Relaxed structures from a DFT study of C on Zn's site in ZnS (F-43m)

They can include metastable forms and reference structures, such as a clean host or a free molecule. Learned potentials proposed many of the starting structures, and made any amorphous part.

A periodic cell (CS27Zn26, charge +2), relaxed in r2SCAN with forces of up to 0.17 eV/Å left:
54
Lattice="-8.0852 0 8.0852 0 8.0852 8.0852 -8.0852 8.0852 0" pbc="T T T"
Zn -5.354 5.375 0.14
Zn -2.771 2.778 0.162
Zn -5.355 2.735 2.648
Zn -5.343 7.953 2.729
Zn -0.164 2.777 2.769
S -4.02 4.057 4.022
S -6.767 6.716 4.023
S -9.448 9.393 4.026
Zn -5.311 0.132 5.313
Zn -7.954 2.768 5.314
Zn -2.742 7.949 5.332
Zn -2.647 2.736 5.356
Zn -10.79 5.388 5.419
Zn -5.354 5.435 5.355
Zn -0.145 5.371 5.35
Zn -8.069 8.096 5.383
Zn -5.422 10.764 5.418
S -6.713 4.083 6.717
S -9.424 6.741 6.712
S -6.746 9.419 6.747
S -12.07 9.451 6.715
S -4.022 6.717 6.771
S -9.444 12.146 6.773
C -7.676 0.384 7.676
Zn -5.315 2.764 7.955
Zn -8.051 5.457 8.049
Zn -10.711 8.119 8.055
Zn -5.385 8.096 8.071
Zn -8.07 10.792 8.072
Zn -10.792 13.472 8.19
S -15.005 9.24 9.049
S -9.404 4.096 9.403
S -6.713 6.741 9.426
S -12.072 6.771 9.406
S -9.424 9.46 9.424
S -6.769 12.146 9.446
S -4.024 9.393 9.45
S -12.192 12.062 9.475
S -9.462 14.779 9.466
Zn -8.056 8.12 10.712
Zn -10.775 5.405 10.771
Zn -5.422 5.387 10.789
Zn -10.788 10.757 10.786
Zn -8.187 13.47 10.793
Zn -10.781 16.062 10.779
S -9.407 6.77 12.071
S -12.149 9.41 12.144
S -6.712 9.45 12.073
S -14.858 12.122 12.156
S -9.477 12.062 12.192
S -12.186 14.783 12.186
S -12.157 12.122 14.854
S -9.052 9.237 15.01
S -14.986 15.186 14.99

A periodic cell (CS27Zn26), relaxed in r2SCAN with forces of up to 0.11 eV/Å left:
54
Lattice="-8.0852 0 8.0852 0 8.0852 8.0852 -8.0852 8.0852 0" pbc="T T T"
Zn -5.453 5.442 0.028
Zn -2.67 2.661 0.083
Zn -5.432 8.036 2.642
Zn -5.383 2.724 2.668
Zn -0.074 2.656 2.669
S -4.032 4.059 4.03
S -6.765 6.726 4.02
S -9.456 9.405 4.037
Zn -5.397 0.051 5.393
Zn -8.04 2.665 5.432
Zn -2.671 2.724 5.378
Zn -5.376 5.433 5.37
Zn -2.65 8.025 5.422
Zn -8.085 8.089 5.383
Zn -5.395 10.771 5.398
Zn -0.03 5.436 5.451
S -6.722 4.083 6.72
S -9.439 6.733 6.728
S -6.745 9.421 6.745
S -12.101 9.456 6.716
S -4.024 6.725 6.764
S -9.444 12.143 6.763
C -7.353 0.748 7.351
Zn -5.42 2.681 8.037
Zn -8.063 5.423 8.062
Zn -10.762 8.119 8.057
Zn -5.386 8.089 8.085
Zn -8.083 10.793 8.083
Zn -10.781 13.482 8.192
S -14.99 9.297 9.16
S -9.418 4.07 9.422
S -6.727 6.731 9.44
S -12.111 6.753 9.403
S -9.434 9.442 9.432
S -6.765 12.146 9.444
S -9.437 14.827 9.433
S -4.038 9.404 9.457
S -12.179 12.072 9.457
Zn -10.781 5.41 10.777
Zn -8.06 8.117 10.758
Zn -10.794 10.772 10.798
Zn -13.495 13.45 10.8
Zn -8.197 13.481 10.78
Zn -10.781 16.064 10.78
S -9.403 6.748 12.109
S -12.136 9.387 12.138
S -6.72 9.454 12.098
S -14.866 12.098 12.144
S -9.451 12.067 12.187
S -12.172 14.783 12.174
Zn -10.798 13.449 13.494
S -12.139 12.099 14.871
S -14.93 15.075 14.927
S -9.164 9.271 15.011

A periodic cell (CS27Zn26, charge -2), relaxed in r2SCAN with forces of up to 0.12 eV/Å left:
54
Lattice="-8.0852 0 8.0852 0 8.0852 8.0852 -8.0852 8.0852 0" pbc="T T T"
S -6.728 6.812 3.923
S -4.031 4.082 3.99
S -9.466 9.428 3.979
Zn -2.767 2.651 5.347
Zn -5.241 5.642 5.265
Zn -8.089 8.12 5.322
Zn -8.061 13.311 5.316
Zn -7.782 2.808 5.74
Zn -6.289 0.374 6.185
S -9.435 6.769 6.694
S -6.723 9.392 6.726
S -12.242 9.459 6.736
S -9.486 12.035 6.711
S -6.484 4.418 6.752
S -3.917 6.813 6.753
C -7.735 1.444 7.247
Zn -10.839 8.117 8.007
Zn -5.365 13.295 8.01
Zn -5.247 2.949 8.082
Zn -8.062 5.497 8.074
Zn -5.356 8.084 8.106
Zn -2.662 10.576 8.07
Zn -8.084 10.767 8.075
Zn -10.634 13.541 8.145
S -15.066 9.683 8.929
S -9.491 4.084 9.302
S -12.184 6.712 9.316
S -9.441 9.386 9.412
S -6.702 6.744 9.482
S -4.04 9.359 9.523
S -6.722 12.024 9.477
S -11.993 12.165 9.532
S -9.344 14.735 9.574
Zn -13.648 8.144 10.446
Zn -8.192 2.697 10.622
Zn -10.804 5.434 10.69
Zn -8.051 8.116 10.806
Zn -5.388 10.704 10.831
Zn -10.804 15.939 10.836
Zn -10.685 10.754 10.869
Zn -8.128 13.344 10.856
Zn -13.398 13.503 10.864
S -12.129 9.322 12.026
S -14.821 11.978 11.995
S -9.39 6.668 12.076
S -6.759 9.439 12.173
S -12.18 14.807 12.269
S -9.33 11.972 12.352
Zn -13.451 10.697 13.397
Zn -10.8 13.434 13.439
Zn -10.609 8.108 13.459
S -12.062 11.942 14.791
S -14.901 14.45 14.861
S -9.408 8.879 15.334

A periodic cell (CS27Zn26, charge -4), relaxed in r2SCAN:
54
Lattice="-8.0852 0 8.0852 0 8.0852 8.0852 -8.0852 8.0852 0" pbc="T T T"
Zn -1.658 0.4 2.029
Zn -5.521 8.084 2.676
Zn -2.84 5.511 2.784
S -4.091 4.034 4.093
S -6.781 6.681 4.063
S -9.422 9.474 4.141
Zn -5.435 10.745 5.326
Zn -8.084 13.4 5.338
Zn -8.101 8.093 5.392
Zn -10.825 10.726 5.404
Zn -5.416 5.398 5.517
S -6.798 3.972 6.694
S -9.454 6.7 6.698
S -3.949 6.777 6.664
S -12.144 9.332 6.66
S -9.459 12.051 6.725
S -6.7 9.382 6.776
S -8.982 1.476 7.621
Zn -5.493 2.552 8.009
Zn -8.075 5.352 8.038
Zn -10.781 2.789 8.076
Zn -2.782 5.349 8.066
Zn -10.815 8.039 8.057
Zn -5.226 8.061 8.095
Zn -8.092 10.757 8.091
S -14.685 8.88 8.966
C -8.212 1.5 9.269
S -9.368 14.506 9.333
S -9.637 4.337 9.428
S -12.209 6.724 9.401
S -6.705 6.718 9.376
S -9.454 9.374 9.43
S -12.222 12.012 9.352
S -6.668 12.016 9.444
S -3.904 9.394 9.47
Zn -8.248 2.895 10.628
Zn -8.062 8.019 10.785
Zn -5.32 10.663 10.808
Zn -10.858 10.767 10.776
Zn -8.11 13.37 10.782
Zn -13.43 13.465 10.769
S -14.849 12.07 12.018
S -12.067 14.801 12.005
S -9.433 6.686 12.118
S -12.243 9.384 12.059
S -6.726 9.36 12.124
S -9.451 12.05 12.123
Zn -10.307 8.558 13.43
Zn -10.831 13.465 13.365
Zn -13.484 15.953 13.391
Zn -8.551 10.269 13.467
S -14.869 14.706 14.699
S -12.154 12.086 14.76
Zn -13.564 13.477 16.078

A periodic cell (CS27Zn26, charge -1, atomic moments summing to 0.6 μB), relaxed in r2SCAN with forces of up to 0.11 eV/Å left:
54
Lattice="-8.0852 0 8.0852 0 8.0852 8.0852 -8.0852 8.0852 0" pbc="T T T"
Zn -2.711 2.631 0.08
S -4.047 4.071 4.008
S -6.754 6.784 3.972
S -9.465 9.421 3.981
Zn -2.752 2.654 5.342
Zn -5.296 5.565 5.314
Zn -8.111 8.124 5.349
Zn -5.384 10.725 5.342
Zn -8.045 13.324 5.325
Zn -7.781 2.727 5.578
Zn -6.15 0.358 6.064
S -9.449 6.758 6.702
S -6.727 9.397 6.724
S -12.222 9.463 6.747
S -9.474 12.044 6.7
S -6.58 4.298 6.754
S -3.946 6.785 6.751
C -7.695 1.352 7.28
Zn -10.824 8.117 8.021
Zn -5.397 13.334 8.012
Zn -5.261 2.911 8.1
Zn -8.079 5.495 8.076
Zn -5.363 8.095 8.098
Zn -8.084 10.772 8.066
Zn -10.638 13.527 8.134
S -15.051 9.592 8.957
S -12.162 6.701 9.328
S -9.471 4.107 9.368
S -9.434 9.393 9.41
S -6.69 6.728 9.458
S -4.037 9.372 9.507
S -6.736 12.047 9.463
S -12.013 12.169 9.512
S -9.354 14.785 9.509
Zn -8.183 2.674 10.645
Zn -10.807 5.433 10.743
Zn -13.485 8.016 10.662
Zn -8.066 8.078 10.763
Zn -5.384 10.735 10.796
Zn -10.686 10.775 10.83
Zn -8.144 13.39 10.804
Zn -10.801 15.953 10.823
Zn -13.398 13.505 10.865
S -14.817 11.981 12
S -9.386 6.682 12.101
S -12.106 9.358 12.066
S -6.744 9.408 12.114
S -9.339 11.993 12.3
S -12.179 14.821 12.254
Zn -10.799 13.446 13.424
Zn -10.653 8.06 13.454
S -12.074 11.988 14.797
S -14.915 14.526 14.861
S -9.41 9.075 15.288

A periodic cell (CS27Zn26, charge +1, atomic moments summing to 0.6 μB), relaxed in r2SCAN with forces of up to 0.16 eV/Å left:
54
Lattice="-8.0852 0 8.0852 0 8.0852 8.0852 -8.0852 8.0852 0" pbc="T T T"
Zn -2.715 2.718 0.12
Zn -5.405 5.426 0.091
Zn -5.36 2.742 2.652
Zn -0.12 2.718 2.711
Zn -5.407 7.997 2.666
S -4.014 4.069 4.015
S -6.764 6.718 4.016
S -9.446 9.401 4.023
Zn -5.352 0.095 5.351
Zn -8.017 2.704 5.383
Zn -2.65 2.742 5.356
Zn -10.79 5.381 5.412
Zn -5.359 5.432 5.356
Zn -0.096 5.418 5.398
Zn -2.681 7.989 5.399
Zn -8.073 8.093 5.377
Zn -5.405 10.766 5.405
S -6.707 4.077 6.704
S -9.427 6.742 6.716
S -6.745 9.422 6.745
S -12.077 9.472 6.703
S -4.019 6.716 6.767
S -9.439 12.156 6.766
C -7.706 0.334 7.715
Zn -5.375 2.712 8.008
Zn -8.042 5.441 8.04
Zn -10.734 8.132 8.046
Zn -5.379 8.094 8.073
Zn -8.074 10.8 8.075
Zn -10.793 13.471 8.195
S -14.978 9.267 9.066
S -9.399 4.083 9.397
S -6.718 6.742 9.428
S -12.084 6.773 9.4
S -9.424 9.459 9.425
S -6.763 12.158 9.441
S -4.024 9.4 9.451
S -12.188 12.064 9.466
S -9.462 14.791 9.462
Zn -8.046 8.133 10.734
Zn -10.767 5.414 10.765
Zn -5.414 5.382 10.789
Zn -10.794 10.763 10.795
Zn -8.194 13.47 10.793
Zn -10.785 16.063 10.783
S -9.401 6.774 12.086
S -12.145 9.387 12.141
S -6.705 9.472 12.082
S -14.86 12.117 12.151
S -9.464 12.062 12.191
S -12.18 14.786 12.181
S -12.151 12.119 14.863
S -9.07 9.255 14.991
S -14.948 15.181 14.951

A periodic cell (CS27Zn26, charge +2), relaxed in r2SCAN with forces of up to 0.14 eV/Å left:
54
Lattice="-8.0852 0 8.0852 0 8.0852 8.0852 -8.0852 8.0852 0" pbc="T T T"
Zn -2.713 2.706 0.08
Zn -5.392 5.39 0.072
Zn -2.736 0.111 2.71
Zn -5.403 2.713 2.69
Zn -0.095 2.715 2.694
Zn -8.031 5.414 2.663
Zn -2.712 5.392 2.695
Zn -5.421 8.022 2.662
S -4.053 4.04 4.032
S -6.754 6.747 4.046
S -9.43 9.432 4.056
Zn -5.388 0.114 5.368
Zn -8.014 2.723 5.362
Zn -2.704 2.716 5.377
Zn -10.791 5.407 5.385
Zn -5.394 5.393 5.367
Zn -0.076 5.435 5.394
Zn -2.721 8.019 5.364
Zn -8.091 8.087 5.409
S -6.761 4.07 6.732
S -9.448 6.741 6.724
S -4.074 6.75 6.729
S -12.114 9.435 6.741
S -6.748 9.443 6.719
S -9.434 12.123 6.73
Zn -5.371 2.745 7.978
Zn -2.691 5.422 8
Zn -8.101 5.436 8.074
Zn -10.759 8.091 8.079
Zn -5.44 8.094 8.065
C -0.014 8.075 8.074
Zn -8.1 10.762 8.067
S -15.089 9.186 9.165
S -9.22 15.065 9.184
S -9.436 4.067 9.413
S -12.118 6.748 9.418
S -6.75 6.743 9.423
S -9.448 9.444 9.421
S -4.082 9.433 9.411
S -6.762 12.11 9.414
S -12.128 12.154 9.413
Zn -8.106 8.095 10.732
Zn -5.413 5.409 10.767
Zn -10.792 10.791 10.762
S -9.44 6.753 12.098
S -12.152 9.429 12.103
S -6.765 9.431 12.098
S -14.851 12.145 12.124
S -9.441 12.144 12.107
S -12.146 14.841 12.123
Zn -13.494 10.793 13.462
S -12.137 12.126 14.825
S -15.079 15.057 15.049
S -9.197 9.183 15.061

A periodic cell (CS27Zn26), relaxed in r2SCAN:
54
Lattice="-8.0852 0 8.0852 0 8.0852 8.0852 -8.0852 8.0852 0" pbc="T T T"
Zn -2.628 2.639 0.062
Zn -5.372 2.723 2.682
Zn -5.436 8.046 2.653
Zn -8.094 10.726 2.663
S -6.748 6.716 4.046
S -9.425 9.412 4.05
S -4.023 4.051 4.051
Zn -8.017 2.66 5.439
Zn -5.359 5.421 5.394
Zn -13.442 8.104 5.396
Zn -8.081 8.08 5.399
Zn -5.377 10.742 5.409
Zn -10.734 10.811 5.393
Zn -2.615 8.031 5.48
S -6.701 4.056 6.745
S -9.425 6.719 6.747
S -12.078 9.442 6.732
S -4.016 6.713 6.793
S -6.739 9.41 6.765
S -9.413 12.147 6.768
Zn -13.495 5.429 8.085
Zn -8.059 5.404 8.09
C -16.108 8.087 8.081
Zn -10.754 8.095 8.088
Zn -5.382 8.083 8.108
Zn -13.47 10.756 8.06
Zn -8.076 10.789 8.101
Zn -10.787 13.442 8.184
S -14.939 9.308 9.225
S -9.401 4.046 9.445
S -12.105 6.735 9.431
S -6.74 12.145 9.445
S -6.712 6.713 9.461
S -9.415 9.424 9.453
S -4.024 9.407 9.462
S -12.163 12.044 9.478
S -9.529 14.751 9.56
Zn -10.762 5.402 10.797
Zn -8.052 8.095 10.786
Zn -10.786 10.734 10.827
Zn -13.48 13.435 10.819
Zn -8.145 13.445 10.822
Zn -10.809 16.111 10.843
S -9.391 6.734 12.14
S -6.699 9.439 12.123
S -12.117 9.349 12.167
S -9.43 12.036 12.207
S -14.835 12.071 12.152
S -12.148 14.759 12.196
Zn -10.778 13.424 13.521
Zn -16.135 13.513 13.526
S -12.113 12.062 14.876
S -14.84 14.98 14.874
S -9.179 9.284 15.004

A periodic cell (CS27Zn26, charge -1, atomic moments summing to 0.5 μB), relaxed in r2SCAN with forces of up to 0.11 eV/Å left:
54
Lattice="-8.0852 0 8.0852 0 8.0852 8.0852 -8.0852 8.0852 0" pbc="T T T"
Zn -2.39 2.553 0.413
Zn -5.366 2.7 2.681
Zn -5.518 8.018 2.655
Zn -0.057 2.8 2.771
Zn -2.785 5.555 2.799
S -6.852 6.739 4.012
S -9.492 9.439 4.045
S -4.093 4.092 4.071
Zn -2.748 2.711 5.4
Zn -5.442 5.472 5.381
Zn -8.142 8.127 5.396
Zn -2.665 8.095 5.486
Zn -5.311 10.754 5.478
S -6.824 4.109 6.674
S -9.481 6.748 6.739
S -12.196 9.434 6.73
S -9.462 12.107 6.743
S -4.055 6.736 6.768
S -6.745 9.405 6.763
Zn -5.551 2.696 7.999
Zn -8.123 5.449 8.106
Zn -10.834 8.117 8.078
Zn -5.383 8.095 8.125
Zn -8.097 10.788 8.089
C -8.82 1.502 8.154
Zn -10.799 13.443 8.156
S -15.359 9.573 9.11
S -12.201 6.761 9.411
S -9.443 9.405 9.433
S -12.23 12.019 9.405
S -6.726 12.096 9.435
S -9.467 14.778 9.402
S -6.711 6.71 9.46
S -4.034 9.375 9.515
S -9.44 4.286 9.624
Zn -8.188 13.451 10.698
Zn -8.076 8.078 10.784
Zn -10.836 10.732 10.77
Zn -13.469 13.423 10.819
Zn -10.759 16.029 10.785
S -12.182 9.353 12.112
S -6.636 9.374 12.067
S -9.446 12.033 12.11
S -9.403 6.761 12.19
S -14.778 12.067 12.202
S -12.098 14.714 12.18
Zn -8.003 10.736 13.367
Zn -10.77 13.352 13.531
Zn -13.501 16.039 13.511
Zn -16.103 13.497 13.56
S -8.805 8.955 14.63
S -14.696 14.682 14.881
S -11.892 11.878 14.953
Zn -13.374 13.318 16.089

A periodic cell (CS27Zn26), relaxed in r2SCAN:
54
Lattice="-8.0852 0 8.0852 0 8.0852 8.0852 -8.0852 8.0852 0" pbc="T T T"
Zn -2.518 2.553 0.356
Zn -5.37 2.711 2.68
Zn -0.129 2.785 2.768
Zn -2.758 5.503 2.794
Zn -5.156 7.818 2.984
S -6.823 6.744 4.032
S -4.076 4.071 4.077
S -9.494 9.414 4.052
Zn -7.891 2.791 5.184
Zn -2.735 2.686 5.41
Zn -5.396 5.469 5.391
Zn -8.133 8.134 5.412
Zn -2.662 8.076 5.481
Zn -5.358 10.775 5.494
Zn -8.032 13.459 5.483
S -6.784 4.133 6.686
S -9.47 6.736 6.735
S -12.185 9.387 6.721
S -4.035 6.74 6.785
S -6.746 9.403 6.773
S -9.47 12.086 6.759
Zn -5.473 2.697 7.925
C -8.895 1.529 8.044
Zn -5.351 13.357 8.028
Zn -8.13 5.45 8.117
Zn -10.803 8.108 8.08
Zn -5.399 8.082 8.134
Zn -8.096 10.782 8.099
Zn -10.794 13.426 8.172
S -7.435 1.591 8.952
S -12.17 6.747 9.417
S -9.432 9.392 9.439
S -12.24 11.995 9.415
S -6.74 12.105 9.448
S -9.486 14.815 9.393
S -6.719 6.692 9.469
S -4.061 9.359 9.532
S -9.479 4.239 9.574
Zn -10.786 10.751 10.745
Zn -8.171 13.504 10.67
Zn -8.081 8.061 10.79
Zn -13.492 13.399 10.825
Zn -10.783 16.022 10.81
S -6.641 9.376 12.066
S -9.441 12.084 12.102
S -9.405 6.737 12.198
S -12.094 9.417 12.188
S -14.819 12.035 12.181
S -12.13 14.701 12.178
Zn -10.789 13.374 13.537
Zn -13.524 16.021 13.513
S -8.809 9.033 14.548
S -14.764 14.712 14.889
S -11.95 11.921 14.954

A periodic cell (CS27Zn26, charge -3, atomic moments summing to 0.5 μB), relaxed in r2SCAN with forces of up to 0.13 eV/Å left:
54
Lattice="-8.0852 0 8.0852 0 8.0852 8.0852 -8.0852 8.0852 0" pbc="T T T"
Zn -2.635 2.721 0.193
Zn -0.1 2.68 2.645
Zn -5.367 2.71 2.705
Zn -8.086 5.502 2.686
Zn -2.787 5.481 2.801
S -6.671 6.84 3.973
S -4.087 4.06 4.118
S -9.488 9.422 4.108
Zn -7.93 2.723 5.337
Zn -10.736 5.331 5.426
Zn -5.496 5.449 5.431
Zn -8.055 8.067 5.354
Zn -2.672 8.064 5.445
Zn -5.35 10.753 5.431
Zn -10.853 10.76 5.463
S -6.67 3.988 6.806
S -9.383 6.71 6.75
S -4.037 6.735 6.781
S -12.158 9.374 6.789
S -6.743 9.414 6.782
S -9.444 12.099 6.759
C -9.18 1.626 7.881
Zn -8.064 5.307 8.097
Zn -10.786 8.033 8.095
Zn -5.372 8.086 8.135
Zn -8.096 10.785 8.131
Zn -10.788 13.458 8.181
Zn -13.548 10.198 8.633
S -7.776 1.407 8.874
S -12.13 6.707 9.447
S -12.144 12.052 9.444
S -9.465 14.786 9.432
S -6.714 6.688 9.456
S -9.43 9.393 9.475
S -4.06 9.407 9.517
S -6.732 12.114 9.469
S -9.498 4.24 9.589
Zn -13.439 8.53 10.415
Zn -8.062 8.046 10.81
Zn -10.784 10.793 10.85
Zn -13.449 13.397 10.802
Zn -10.745 16.082 10.784
S -6.622 9.372 12.077
S -14.824 12.011 12.116
S -9.354 12.118 12.141
S -9.4 6.687 12.161
S -12.052 9.419 12.243
S -12.107 14.734 12.167
Zn -16.088 13.447 13.516
Zn -13.482 16.061 13.545
S -8.89 8.98 14.419
S -14.737 14.685 14.846
S -12.039 12.033 14.882
Zn -13.421 13.426 16.158

A periodic cell (CS27Zn26, charge -3, atomic moments summing to 0.6 μB), relaxed in r2SCAN with forces of up to 0.14 eV/Å left:
54
Lattice="-8.0852 0 8.0852 0 8.0852 8.0852 -8.0852 8.0852 0" pbc="T T T"
S -4.003 4.058 3.992
S -6.712 6.765 3.984
S -9.431 9.41 3.985
Zn -2.752 2.614 5.349
Zn -5.237 5.586 5.284
Zn -8.079 8.081 5.334
Zn -8.046 13.328 5.333
Zn -7.867 2.885 5.648
Zn -6.377 0.426 6.127
S -9.445 6.758 6.724
S -12.251 9.43 6.715
S -6.707 9.384 6.729
S -9.478 12.027 6.71
S -6.484 4.382 6.757
S -3.922 6.772 6.756
C -7.866 1.519 7.08
Zn -10.883 8.094 8.036
Zn -5.311 2.858 8.108
Zn -8.061 5.45 8.077
Zn -5.342 8.059 8.101
Zn -2.655 10.603 8.09
Zn -8.072 10.762 8.071
Zn -5.337 13.378 8.051
Zn -10.65 13.515 8.153
S -15.161 9.603 8.769
S -9.446 4.049 9.354
S -12.197 6.75 9.413
S -9.443 9.388 9.4
S -6.697 6.724 9.476
S -4.033 9.347 9.519
S -6.708 12.04 9.455
S -12.024 12.126 9.513
S -9.351 14.713 9.566
Zn -8.042 2.588 10.597
Zn -13.723 8.342 10.564
Zn -10.779 5.426 10.688
Zn -8.049 8.108 10.788
Zn -5.366 10.717 10.8
Zn -8.081 13.382 10.849
Zn -10.777 15.946 10.839
Zn -10.688 10.753 10.863
Zn -13.395 13.481 10.87
S -14.804 11.986 12.035
S -9.374 6.671 12.089
S -12.014 9.356 12.143
S -6.762 9.472 12.099
S -9.351 12.04 12.288
S -12.183 14.817 12.25
Zn -13.41 10.714 13.425
Zn -10.809 13.46 13.442
Zn -10.591 8.113 13.489
S -12.052 11.992 14.831
S -14.877 14.487 14.856
S -9.491 8.874 15.332

A periodic cell (CS64Zn63, charge +2), relaxed in r2SCAN:
128
Lattice="-10.7802 0 10.7802 0 10.7802 10.7802 -10.7802 10.7802 0" pbc="T T T"
Zn -2.78 2.768 0.179
Zn -8.047 8.042 0.16
Zn -5.389 2.689 2.699
Zn -8.089 5.394 2.695
Zn -2.722 5.426 2.721
Zn -5.364 8.069 2.718
Zn -8.042 10.628 2.745
Zn -0.179 2.767 2.78
S -4.041 4.039 4.041
S -6.742 6.741 4.041
S -9.476 9.408 4.035
S -12.154 12.079 4.039
Zn -8.05 2.729 5.342
Zn -2.699 2.689 5.389
Zn -5.386 5.398 5.386
Zn -8.09 8.089 5.389
Zn -2.718 8.07 5.363
Zn -10.786 10.772 5.41
Zn -5.403 10.777 5.402
Zn -8.11 13.452 5.414
Zn -10.791 16.162 5.411
S -6.732 4.049 6.733
S -9.442 6.741 6.731
S -4.04 6.742 6.742
S -12.141 9.418 6.733
S -6.74 9.428 6.742
S -14.82 12.114 6.732
S -12.137 14.814 6.744
S -9.448 12.112 6.753
Zn -8.02 0.112 8.022
Zn -10.661 2.759 8.021
Zn -0.159 8.04 8.045
Zn -2.747 10.628 8.04
Zn -5.341 2.729 8.051
Zn -13.484 5.388 8.108
Zn -8.052 5.442 8.053
Zn -2.695 5.395 8.09
Zn -16.179 8.075 8.114
Zn -10.783 8.095 8.082
Zn -5.388 8.089 8.09
Zn -13.466 10.777 8.083
Zn -8.094 10.768 8.094
Zn -10.794 13.467 8.097
Zn -5.414 13.452 8.11
Zn -8.111 16.153 8.112
S -9.418 4.08 9.421
S -12.135 6.742 9.427
S -6.729 6.742 9.444
S -14.818 9.424 9.428
S -9.438 9.424 9.439
S -17.476 12.137 9.419
S -12.137 12.121 9.44
S -6.753 12.112 9.449
S -14.819 14.829 9.441
S -9.449 14.81 9.449
S -4.033 9.409 9.477
S -12.153 17.526 9.478
C -10.388 0.377 10.39
Zn -8.021 2.756 10.665
Zn -10.764 5.45 10.764
Zn -13.472 8.09 10.785
Zn -8.082 8.096 10.783
Zn -16.111 10.796 10.767
Zn -10.78 10.782 10.78
Zn -5.41 10.772 10.786
Zn -13.467 13.482 10.783
Zn -8.097 13.467 10.794
Zn -16.187 16.155 10.787
Zn -10.788 16.158 10.789
Zn -5.412 16.162 10.79
Zn -13.482 18.862 10.895
S -20.406 11.928 11.756
S -12.121 4.096 12.122
S -14.832 6.733 12.117
S -9.427 6.742 12.135
S -17.469 9.444 12.12
S -12.129 9.432 12.129
S -6.732 9.418 12.142
S -14.817 12.136 12.136
S -9.439 12.121 12.137
S -17.559 14.784 12.143
S -12.14 14.829 12.141
S -6.743 14.814 12.137
S -12.138 20.199 12.14
S -4.037 12.079 12.155
S -14.867 17.473 12.16
S -9.477 17.525 12.155
Zn -8.108 5.388 13.484
Zn -10.786 8.091 13.472
Zn -13.472 10.779 13.472
Zn -8.083 10.777 13.467
Zn -16.177 13.457 13.485
Zn -10.783 13.482 13.467
Zn -13.501 16.151 13.501
Zn -16.192 18.84 13.503
Zn -10.894 18.861 13.482
Zn -13.48 21.444 13.48
S -12.117 6.733 14.832
S -14.829 9.446 14.829
S -9.428 9.424 14.818
S -17.568 12.106 14.8
S -12.135 12.136 14.817
S -6.731 12.115 14.82
S -20.234 14.781 14.809
S -9.44 14.829 14.82
S -14.85 14.793 14.85
S -17.549 17.491 14.853
S -12.159 17.473 14.867
S -14.869 20.182 14.87
Zn -10.766 10.798 16.112
Zn -8.114 8.075 16.179
Zn -13.484 13.457 16.177
Zn -16.194 16.149 16.194
Zn -10.785 16.155 16.187
Zn -13.503 18.84 16.192
Zn -16.194 21.548 16.194
S -12.119 9.444 17.47
S -9.418 12.137 17.478
S -17.543 14.8 17.544
S -14.852 17.491 17.549
S -14.801 12.107 17.568
S -12.142 14.784 17.559
S -20.24 17.542 17.572
S -17.563 20.191 17.563
S -14.808 14.781 20.235
S -17.573 17.543 20.241
S -11.753 11.927 20.408
S -20.4 20.564 20.403
